First-principles data

compound, space group, system, expt., theory, result
SiO2, I-42d, -, "SiO2 (P42/mnm): optical gap 8.75 eV (single crystal, 290 K, optical absorption threshold)", HSE06, calculated lowest direct bandgap 7.71 eV
Tl4GeS3, P21/m, -, -, HSE06, calculated lowest direct bandgap 1.01 eV
Zr3Ge2Sb4, Pmm2, -, -, r²SCAN, net magnetic moment μ 0.0 μ_B/atom
GdBi6Ge5SbTe14, Cm, -, -, r2SCAN+rVV10, mass density 7.11 g cm⁻³; energy relative to competing phases 66 meV per atom; cohesion energy 3.14 eV/atom
BaZr4N6, P2/m, (001) surface, -, r²SCAN, surface energy per unit area 0.6 J/m^2
Sr8O7(O2), Pmma, -, -, r²SCAN, G 54 GPa; elastic modulus (E) 131 GPa
LiZnGeVN4, I-4, -, -, "derived from HSE06, and from the study of doping limits (r2SCAN+rVV10, against HSE06's band edges)", width of the Fermi-level window between the doping limits 0.59 eV
CsPt3Ga4, P4/mmm, -, -, r²SCAN, mean atomic volume 23 Å^3/atom